DFT results

Co3NPt in Pm-3m, biaxial ε_∥ = -1%, (001) plane
functional: HSE
volume: 11.3 Å³ per atom

NiPd2Ti in P4/mmm, under 9 GPa
functional: GGA-PBEsol
volume: 12.9 Å³ per atom

AgInMgSe3 in Cm
functional: r²SCAN
volume: 27.5 Å³ per atom

Al3AuP4 in P3m1
functional: WC
volume: 20.6 Å³ per atom

Na2SnO3 in C2/c
functional: r²SCAN
volume: 14.6 Å³ per atom

MgO2Sn in I4mm, biaxial ε_∥ = +0.5%, (100) plane
functional: r2SCAN+D3(BJ)
volume: 16.8 Å³ per atom

BrCl3ORbV in P1
functional: r²SCAN
volume: 26.9 Å³ per atom

Au5Ta in C2/m, biaxial ε_∥ = +3%, (001) plane
functional: r2SCAN+D3(BJ)-ATM
volume: 17.8 Å³ per atom

wurtzite zinc oxide, biaxial ε_∥ = +1.2%, (10-10) plane
functional: rigid-ion Morse (force field)
volume: 11.7 Å³ per atom
experimental value: unstrained ZnO (P63mc): volume = 11.90 Å³/atom (293 K, diffraction)

As3CuZr2 in P-4m2
functional: HSE
volume: 18.3 Å³ per atom

In3Ga5N8 in P3m1
functional: PET-OMat-S (machine-learned potential)
volume: 13.4 Å³ per atom

GaMnV in I4mm, +1.5% uniaxial deformation along [001]
functional: PET-OMat-S (machine-learned potential)
volume: 12.9 Å³ per atom

Ta10ZrV in C2/m
functional: vdW-DF3-opt1
volume: 17.6 Å³ per atom

Cu3SSe3Ta in R3m
functional: PET-MAD-S 1.6+D3(BJ) (machine-learned potential)
volume: 21.5 Å³ per atom

Ca3S2Te in P-3m1, biaxial ε_∥ = -1.5%, (0001) plane
functional: GGA-PBEsol
volume: 24.6 Å³ per atom

Cs3RbSe2 in P-4m2
functional: DFT-LDA
volume: 44.0 Å³ per atom